ScAgSn2Se4 (P1) by PBEsol → V/N 23.7 Å3/atom
YScN2 (C2/m), -4.5% uniaxial strain along [010] by MACE-MPA-0 (machine-learned potential) → V/N 12.8 Å3/atom
CsLiFeS2 (Cmme), spins parallel by PBEsol → unit cell dimension a 5.592 angstrom, lattice constant b 13.79 angstrom, c-axis lattice parameter 5.760 angstrom, theoretical density 3.887 g/cc, average nearest-neighbor distance ⟨d_NN⟩ 2.585 angstrom
NaLiRaSnS4 (I-4) by PET-MAD-S 1.6 (machine-learned potential) → G_Hill 16.69 GPa, Hill Young's modulus E_H 43.08 GPa, C11 66.93 GPa, C12 20.86 GPa, C13 24.77 GPa, C33 41.06 GPa
Gd4GeAsSe2 (P2/m) by PBEsol → E_f -1.63 eV/atom
CoRu8 (I4/mmm) by SevenNet-0 (machine-learned potential) → lowest zone-centre optic mode frequency (negative when imaginary) -73.65 1/cm
Mg7Tl (P-6m2) by MACE-MPA-0 (machine-learned potential) → V/N 23.1 Å3/atom
Ag2Zn2AlGaSe6 (P1) by r²SCAN+D3(BJ) → V/N 23.7 Å3/atom
PtWS4 (R-3m) by HSE06 → DOS within ~0.2 eV of E_F 0.115 states/eV per atom
Sc2FeCo3 (R-3m), -0.8% biaxial strain in the (0001) plane by LDA → net magnetization 0.32 μB/atom
PdNS2F6 (Cmmm) by rev-vdW-DF2 → calculated bandgap 0.00 eV
InAl3BP5 (Cm) by r2SCAN → harmonic average of the effective mass of holes over crystal directions 0.340 m_e
VNiSi3 (P2/m), on the lattice of HfNiSi3 by HSE06 → net magnetization 0.41 μB/atom
SrSn3Ti4O12 (Amm2), at 12 GPa by PBEsol → harmonic average of the effective mass of holes over crystal directions 0.503 m_e
GeSiC (I-4m2), +1.5% biaxial strain in the (001) plane by PBEsol → DOS within ~0.2 eV of E_F 0.214 states/eV per atom, E(ε) − E(0) 3.200 meV per atom, mean in-plane normal stress in the tension-positive convention 2.149 GPa
CH4N2O (P2_12_12), at 2 GPa by PBEsol+D3 (remark: without LO-TO splitting) → maximum zone-center phonon frequency (no LO-TO splitting) 3382 1/cm
W4IrRhAl6 (P-3m1) by PBEsol+DMFT → long-time d-shell moment in the paramagnet (maximum over sites) 0.034 μB, largest instantaneous d-electron local moment 1.122 μB, quasi-particle mass in units of the bare band mass 1.008
CdSiP2 (I-42d), -1.5% biaxial strain in the (001) plane by OFR2 → V/N 20.8 Å3/atom
WC-type ruthenium monoboride, at 3 GPa by LDA → DOS within ~0.2 eV of E_F 0.261 states/eV per atom, average band velocity magnitude at E_F 6.903 10⁵ m/s
Cu5Ge (C2/m) by PBEsol → V/N 12.0 Å3/atom
AlB2-type chromium diboride (P6/mmm), -1.5% biaxial strain in the (0001) plane by LDA → V/N 7.1 Å3/atom [expt.: unstrained CrB2 (P6/mmm): volume 7.82 Å³/atom (diffraction)]
ordered HgSi0.25Ge0.75 (Pmm2) by PBEsol → DOS within ~0.2 eV of E_F 0.502 states/eV per atom
Ta2WVS8 (Imm2), at 1.5 GPa by r²SCAN+D3(BJ) → DOS within ~0.4 eV of E_F 0.516 states/eV per atom
AgNi2IO6 (R3), +2% biaxial strain in the (0001) plane, other dimensions held by GAM (remark: not the ground state) → highest spin moment of any atom 1.550 μB